DFT results

r2SCAN+rVV10 predicts that FeSI [I2$_{1}$2$_{1}$2$_{1}$] has a net spin moment of 0.00 μB/atom.
DFT-r2SCAN gives Mn$_{4}$FeIr$_{3}$ [P4/mmm] (remark: the magnetic order is undecided) a net spin moment of 0.33 μB/atom.
DFT-r2SCAN predicts that Na$_{2}$LiPO$_{4}$ [Cmc2$_{1}$] has a calculated density of 2.56 g/cm^3, an energy above the lowest-energy combination of other phases of 70 meV atom⁻¹ and a cohesive energy E$_{c}$ of 4.69 eV atom⁻¹.
DFT-r2SCAN gives CsCa(CO$_{3}$)F [P$\bar{6}$2m] a ΔE$_{f}$ of -2.62 eV atom⁻¹.
When MnFeCoGe (F-43m) is measured, the saturation moment per atom is 1.05 μB (polycrystal, 3 K, vibrating sample magnetometry). DFT-PBE predicts that quaternary Heusler MnFeCoGe has a largest atom-resolved magnetic moment of 2.65 μB, a net magnetization of 1.01 T, an absolute value of the spin polarization at E$_{F}$ of 90 % and a lowest energy among non-FM spin configurations, referenced to FM of 57 meV per magnetic atom.
DFT-r2SCAN gives Ru$_{4}$Al$_{3}$B$_{2}$ [P4/mmm] an elastic shear modulus of 122.4 GPa and a modulus of elasticity of 314 GPa.
DFT-r2SCAN gives YbTiGe [P4/nmm] a ΔE$_{f}$ of -0.69 eV atom⁻¹.
DFT-r2SCAN gives TlCdI2Cl [Amm2] an average volume per atom of 36.4 Å³/atom.
r2SCAN+U gives LuFeO3 [Cmcm] a ΔE$_{f}$ of -2.77 eV atom⁻¹.
DFT-r2SCAN gives monoclinic lanthanum orthotantalate a net spin moment of 0.00 μB/atom.
DFT-r2SCAN gives RhIrCu$_{2}$Zn$_{4}$ [P4/mmm] a bulk modulus of 173 GPa.
DFT-r2SCAN gives Tl2Cu5O8 [Immm] a ΔE$_{f}$ of -0.64 eV atom⁻¹.